Calculated properties

At the DFT-r2SCAN level, orthorhombic EuCsF3 [Pnma] shows an average volume per atom of 22 Å³/atom. At the DFT-r2SCAN level, tetragonal CrVSi4 [P4/mmm] shows an average volume per atom of 12 Å³/atom. At the DFT-PBE level, orthorhombic GaDy3O6 [Cmc21] shows an average volume per atom of 14 Å³/atom. In the lab, it shows a volume of 13.43 Å³/atom (diffraction). According to DFT-r2SCAN, cubic HfRu2Si [Fm-3m] has an average volume per atom of 15 Å³/atom. According to r2SCAN+rVV10, rhombohedral Al10MgNa2O17 [R3m] has an average volume per atom of 10 Å³/atom. According to r2SCAN+rVV10, triclinic Tl4TeO5 [P-1] has an average volume per atom of 18 Å³/atom. At the DFT-PBE level, orthorhombic MnSr4O5 [Pmmm] shows an average volume per atom of 16 Å³/atom. At the DFT-PBE level, monoclinic NbRhSr2O6 [P21/c] shows an average volume per atom of 13 Å³/atom. According to r2SCAN+rVV10, Rh3Te4 [R-3m] has an average volume per atom of 23 Å³/atom. According to r2SCAN+U, RbAgNiF6 [F-43m] has an average volume per atom of 15 Å³/atom. At the DFT-r2SCAN level, hexagonal Pd2IrCo2 [P-6m2] shows an average volume per atom of 13 Å³/atom. According to DFT-r2SCAN, triclinic NaBTeO5 [P-1] has an average volume per atom of 10 Å³/atom.